1. LiScCoF6 [P42nm]: r²SCAN net magnetization 0.33 μ_B/atom
2. MnWO4 [Cmmm], spins ferromagnetic: WC (remark: doubtful: it includes the strain energy of another functional's geometry) heat of formation -1.91 eV per atom; vs expt.: MnWO4 (P2/c): formation enthalpy = -1305 kJ/mol (powder, 298.15 K)
3. SiGe [P21/m], +1% biaxial strain in the (001) plane: GGA-PBEsol volume 21.6 Å³/atom
4. In5Sn [No. 155], under biaxial strain of +2% in the (0001) plane: PBE+SOC volume 28.2 Å³/atom
5. ordered Al0.5Ga0.5N [No. 166]: optB88-vdW heat of formation -0.80 eV per atom
6. cubic perovskite YAlO3 [No. 221]: r²SCAN a-axis length 3.681 Å, ρ 5.456 g/cm³, average nearest-neighbor distance ⟨dNN⟩ 1.993 Å; vs expt.: YAlO3 (perovskite, Pnma): density = 5.37 g/cm³ (single crystal)
7. ordered InP0.5As0.5 [No. 115], strained +6.75% in shear between [001] and [100]: SevenNet-l3i5+D3(BJ) (machine-learned potential) (remark: without LO-TO splitting) highest Γ-point phonon frequency 322 cm⁻¹
8. Ti2O3 [No. 163]: GGA-PBEsol (remark: doubtful: it includes the strain energy of another functional's geometry) relative energy E_rel (reference: Pnma structure) 101.1 meV atom⁻¹
9. TaAlB4 [No. 47]: GGA-PBE average DOS within approximately ±0.2 eV of the Fermi level 0.206 states/eV per atom, Voigt–Reuss–Hill shear modulus 138.7 GPa, VRH-averaged elastic modulus E 350.0 GPa
10. Cu2InScO4 [No. 10]: GGA-PBE (remark: doubtful) directional harmonic mean hole mass ⟨1/mh*⟩⁻¹ 4.402 m_0
11. ordered GaP0.5As0.5 [No. 160]: SevenNet-0 (machine-learned potential) Voigt–Reuss–Hill shear modulus 28.47 GPa, VRH-averaged elastic modulus E 74.61 GPa, single-crystal elastic constant C11 104.9 GPa, single-crystal elastic constant C12 46.82 GPa, single-crystal elastic constant C13 43.15 GPa, single-crystal elastic constant C33 114.5 GPa
12. SnSi5C4Ge2 [No. 156], -1.5% strain applied along the [1-100] axis: GGA-PBE a-axis length 3.361 Å, c lattice constant 17.58 Å, ρ 4.338 g/cm³, average nearest-neighbor distance ⟨dNN⟩ 1.987 Å, shortest Sn–X distance (X in the first shell) 2.120 Å, longest Sn–neighbour distance in the first coordination sphere 2.123 Å
13. Mg4ZnO5 [R-3m], +3% biaxial strain in the (10-10) plane, other dimensions held: vdW-DF-cx calculated bandgap 2.83 eV
14. TiAl2 [Cmmm], +0.75% uniaxial strain along [001]: PET-OMat-S (machine-learned potential) lowest optical phonon frequency at Γ (imaginary shown as negative) 207.1 cm⁻¹
15. ordered Sn1.5Ge0.5C [No. 119]: GGA-PBE ρ 6.162 g/cm³, average nearest-neighbor distance ⟨dNN⟩ 2.319 Å, a-axis length 3.847 Å, c lattice constant 16.49 Å, mean radius of the first coordination shell around the tin site 2.270 Å
16. ZrSn3S8 [No. 164]: rVV10 directional harmonic mean hole mass ⟨1/mh*⟩⁻¹ 0.691 m_0, Voigt–Reuss–Hill shear modulus 21.64 GPa, VRH-averaged elastic modulus E 54.35 GPa, single-crystal elastic constant C11 119.8 GPa, single-crystal elastic constant C12 31.88 GPa
17. Cs2Pb2Cl3I3 [No. 25], at p = 0.5 GPa: GGA-PBEsol directional harmonic mean hole mass ⟨1/mh*⟩⁻¹ 0.241 m_0
18. ZrPCl [No. 156], under biaxial strain of +0.8% in the (0001) plane: PBE+D3(BJ) perpendicular strain ε⊥ along the (0001) normal -0.357 %
19. WTi4C5 [R-3m], -2.25% biaxial strain in the (0001) plane: GGA-PBEsol volume 9.7 Å³/atom
20. GaPSe4 [No. 82], under biaxial strain of -3.6% in the (001) plane: RPBE volume 29.3 Å³/atom
21. ordered Sn0.5Ge0.4Si0.1 [No. 8], +1% strain applied along the [010] axis: GGA-PBEsol volume 28.1 Å³/atom
22. Hf2Ag [No. 63]: GGA-PBEsol heat of formation 0.05 eV per atom
23. ZrOS [P213]: MACE-MPA-0 (machine-learned potential) longitudinal wave speed cL in a polycrystal 6.519 km s⁻¹, speed of sound (shear waves, polycrystal) 3.243 km s⁻¹, Debye temperature ΘD from the average sound velocity 433.1 K
24. VMnB3 [Cmcm]: GGA-PBE net magnetization 0.00 μ_B/atom
25. CuInAsCl [No. 24], biaxially strained by +3.6% in the (001) plane, cell otherwise fixed: GGA-PBEsol (remark: doubtful) average DOS within approximately ±0.2 eV of the Fermi level 0.020 states/eV per atom
26. Ti2SSe2Te [No. 8]: PBE+D3(BJ) ⟨d⟩ from the Ti site to its 6 NNs 2.561 Å
27. InN, uniaxially strained by +1.5% along [1-100], zero transverse strain: r²SCAN lowest optical phonon frequency at Γ (imaginary shown as negative) 87.58 cm⁻¹
28. LuIn3 [Pm-3m]: rev-vdW-DF2 K0 57 GPa
29. Fe2CoNi [No. 123], under biaxial strain of -1% in the (001) plane: MEAM (force field) strain-induced change in total energy 0.701 meV atom⁻¹, avg. in-plane stress (+ = tension) -0.926 GPa
30. 211 MAX phase Nb2AlC: GGA-PBEsol average DOS within approximately ±0.2 eV of the Fermi level 0.395 states/eV per atom
31. MoH [No. 131], using the TiH cell parameters: LDA calculated bandgap 0.00 eV
32. BiTeCl [No. 186], under biaxial strain of +1.5% in the (0001) plane: PBE+D3(BJ) (remark: doubtful) ε(0) 25.5